DFT results

At the PBEsol level, LaIr3Si2 [P6/mmm] shows a cell volume per atom of 16.6 Å³/atom.
According to MACE-MPA-0 (machine-learned potential), Bi2ScFeO6 [Cm] has a cell volume per atom of 14.6 Å³/atom.
At the LAK level, BaAg2GeS4 [I-42m] (+3% biaxial strain in the (001) plane) shows a cell volume per atom of 25.6 Å³/atom. In the lab, unstrained BaAg2GeS4 (I-42m) shows a volume of 23.36 Å³/atom (diffraction).
According to rev-vdW-DF2, ordered W0.25Mo0.75Te2 [P-6m2] (+3% [0001] uniaxial strain) has a cell volume per atom of 26.0 Å³/atom.
According to rev-vdW-DF2, PI3 [R-3] (at 2 GPa) has a cell volume per atom of 31.9 Å³/atom.
According to AM05, LaRu2P2 [I4/mmm] has a cell volume per atom of 17.0 Å³/atom.
According to LDA, MoSSe [P-6m2] (external pressure of 1 GPa) has a cell volume per atom of 17.9 Å³/atom.
At the PBEsol level, TaRu2Ag [Fm-3m] (external pressure of 5 GPa) shows a cell volume per atom of 14.8 Å³/atom.
According to PBEsol, WO3 [P4/nmm] (biaxially strained by -4.5% in the (110) plane) has a cell volume per atom of 12.8 Å³/atom. Measurements on unstrained WO3 (P4/nmm) find a volume of 13.83 Å³/atom (diffraction).
At the LDA level, ordered SnS0.8Se0.2 [Immm] shows a cell volume per atom of 23.6 Å³/atom.
At the SevenNet-l3i5 (machine-learned potential) level, LiDy4FeCd2 [R-3m] shows a cell volume per atom of 24.7 Å³/atom.
At the PBE+U level, Gd2V2MoCr4 [P2_1/c] shows a cell volume per atom of 17.5 Å³/atom.